Simulation summary

formula, symmetry, system, functional, work function [eV], measured
Pd5SnTe2, I4/mmm, "sheet, 2 layers", optB88-vdW, 4.35, -
Au3Sb2(11-20), P-3m1, 9.9 Å thick layer, PBEsol, 4.58, -
PtSnNb2S8, Pm, "freestanding sheet, 2 layers thick", LDA, 6.03, -
MnP-type IrSi(010), Pnma, 4.9 Å thick layer, vdW-DF3-opt1, 5.21, IrSi (Pnma): work function = 5.08 eV (photoemission in UHV)
NiAl5(11-20), P-3m1, 8.4 Å thick layer, r2SCAN, 4.04, -
Ir2PdSi2, P4/mbm, "(100) surface, 7.0 Å film", r2SCAN, 5.03, -
TaMo10, C2/m, "(110) surface, 4.1 Å film", r²SCAN+SOC, 4.04, -
TaAlB(100), Cmcm, 8.2 Å thick layer, PBEsol, 4.51, -